Computed values

Calculations on tetragonal MoHf2N3 (space group I4/mmm) with DFT-r2SCAN (remark: doubtful) yield a density of states within about 0.2 eV of the Fermi level of 0.387 states/eV per atom. With TPSS, we obtain for SnSi3O8 (space group P3) (remark: doubtful: it includes the strain energy of another functional's geometry) a formation energy of -2.50 eV/atom. With DFT-r2SCAN, we obtain for monoclinic LaKSiS4 (space group P2_1/m) (under biaxial strain of +2.4% in the (001) plane) an electron effective mass of 1.50 m_e. With DFT-PBEsol, we obtain for cubic HfO2 (pressure: 6 GPa) a mean electronic relative permittivity of 5.192, a long-wavelength refractive index (mean over directions) of 2.279 and a birefringence (extraordinary less ordinary index) of 0.000. As measured, HfO2 (phase not stated) at ambient pressure has an electronic permittivity of 4 (from refractive index squared) and a refractive index of 1.95 (infrared). With DFT-r2SCAN, we obtain for orthorhombic GaIn2P3 (space group Imm2) (-2.4% uniaxial strain parallel to [001]) a volume of 23.6 Å³/atom. With HSE06@PBE, we obtain for rhombohedral ordered Sn0.5Ge0.5S0.5Te0.5 (space group R3m) a computed band gap of 0.66 eV. Calculations on Na7Ni5AgO10 (space group Cm) with PBE+U yield a formation energy of -1.24 eV/atom. With Tersoff (force field), we obtain for Ge3Si7 (space group R3m) a volume of 20.8 Å³/atom. Calculations on a sheet of BaIn2Te4 with PBE0@PBE yield a computed smallest direct gap of 2.025 eV. Calculations on TiVO4 (space group Cmmm) with BLYP yield a magnetic moment of 0.17 μB/atom. Calculations on trigonal ordered W0.5Mo0.5Se0.75Te1.25 (space group P3m1) (under biaxial strain of -1.6% in the (0001) plane) with DFT (LDA) yield a hole mass (harmonic mean over directions) of 0.760 m_e. With MACE-MPA-0 (machine-learned potential), we obtain for RuCoPtNi (space group Pmmm) a shear modulus (Hill average) of 118.1 GPa, a Young's modulus (Hill average) of 305.5 GPa, a Poisson's ratio (Hill average) of 0.293, a longitudinal speed of sound in a polycrystal of 5.527 km/s, a transverse speed of sound in a polycrystal of 2.989 km/s and an elastic Debye temperature of 422.4 K. With PBE+U, we obtain for orthorhombic RuNbO4 (space group Cmmm) a magnetic moment of 0.16 μB/atom. With DFT-PBE, we obtain for monoclinic NbTiO4 (space group P2_1) a formation energy of -2.70 eV/atom. With DFT-PBE, we obtain for γ-Ge3N4 (space group Fd-3m) (-1% uniaxial strain along [110]) an electron effective mass of 0.19 m_e. Calculations on wurtzite LiF (space group P63mc) with DFT (LDA) (remark: without LO-TO splitting) yield a highest zone-center phonon of 556 cm-1. Experiment gives LiF (Fm-3m) a highest zone-centre phonon of 305.2 cm⁻¹. Calculations on monoclinic SnZnF6 (space group Pm) (under biaxial strain of -4.5% in the (100) plane) with DFT-PBE yield an energy relative to the unstrained cell of 20.88 meV/atom and a mean in-plane stress, positive in tension of -4.728 GPa. With DFT-PBEsol, we obtain for orthorhombic In2AuSb2 (space group Aea2) a computed band gap of 0.00 eV. Calculations on B2NP (space group Cmm2) (at 1.5 GPa) with GFN1-xTB (tight binding) yield a volume of 12.0 Å³/atom. Calculations on trigonal ordered InP0.5Sb0.5 (space group P3m1) with SCAN (remark: doubtful: the k-mesh, or the interpolation on it, may be too coarse) yield a density of states within about 0.2 eV of the Fermi level of 0.043 states/eV per atom. With DFT-PBE, we obtain for rhombohedral Co2BaAsPO8 (space group R3) (under biaxial strain of -1% in the (0001) plane) a strain normal to the (0001) plane of 1.264 %. With PET-OMAD-S (machine-learned potential), we obtain for L12 CuAu3 (remark: without LO-TO splitting) a highest zone-center phonon of 163 cm-1. Calculations on trigonal ordered In1.5Al1.5N2P (space group P3m1) (pressure: 6 GPa) with MACE-MPA-0 (machine-learned potential) yield a volume of 15.2 Å³/atom. Calculations on Sn5Ge11 (space group Pmm2) (+1.5% biaxial strain in the (010) plane, other dimensions held) with GFN1-xTB (tight binding) yield an energy relative to the unstrained cell of 5.553 meV/atom and a mean in-plane stress, positive in tension of 2.120 GPa. With LAK, we obtain for tetragonal Sn4As (space group I4/mmm) (in the Bi4As lattice) a density of states within about 0.2 eV of the Fermi level of 0.518 states/eV per atom. Calculations on monoclinic Ti3GeO8 (space group P2/m) with MACE-MPA-0 (machine-learned potential) yield a bulk modulus of 194 GPa. Calculations on monoclinic ordered Sn0.5Si2.5C (space group Cm) with DFT-r2SCAN yield a shortest distance from Si to its first shell of neighbours of 1.899 Å and a longest distance from Si to its first shell of neighbours of 2.361 Å. With DFT-PBE, we obtain for Ga2NP (space group P3m1) (at 10 GPa) a density of states within about 0.2 eV of the Fermi level of 0.074 states/eV per atom. Calculations on WMoO6 (space group P4mm) (at 1.5 GPa) with DFT (LDA) (remark: without LO-TO splitting) yield a highest zone-center phonon of 1052 cm-1. Calculations on orthorhombic ordered Sn1.5Ge0.5Pb (space group Imm2) with RPBE yield a density of states within about 0.2 eV of the Fermi level of 0.200 states/eV per atom. With PBE+U, we obtain for CdVFeO4 (space group Pnma) a volume of 11.1 Å³/atom. Calculations on NiAs-type CuSn (uniaxially strained by -4.5% along [0001], zero transverse strain) with DFT (LDA) yield a lowest optical phonon at the zone centre (negative if imaginary) of 141.5 cm⁻¹.